1. Rb₂Au₂SeS₅ (C2), constrained to the K₂Au₂SeS₅ lattice: revM11 calculated smallest direct gap 7.733 eV
2. Li₂BaNb₂O₇ (I4/mmm): hybrid DFT (HSE06) calculated smallest direct gap 3.374 eV
3. C9H5N (P-1), +1.5% biaxial strain in the (001) plane: DFT (LDA) calculated smallest direct gap 2.905 eV
4. O1-NiO₂, initial structure: P3̄m1: rev-vdW-DF2 calculated smallest direct gap 0.962 eV
5. CaAl₂S₄ (I422), uniaxial [100] strain of +1.6%, laterally clamped: HSEsol calculated smallest direct gap 4.678 eV [lab value: unstrained CaAl2S4 (Fddd): band gap = 4.63 eV (single crystal, 300 K, optical energy gap)]
6. LiOH (R3m): DFT (r2SCAN) calculated smallest direct gap 5.555 eV
7. BiAs₇S₁₂ (Pm), -1.6% isotropic strain within the (010) plane: HSE06+D3(BJ) calculated smallest direct gap 1.622 eV
8. Sr₃Mg₂P₄ (C2/m), -1% isotropic strain within the (100) plane: LAK calculated smallest direct gap 0.328 eV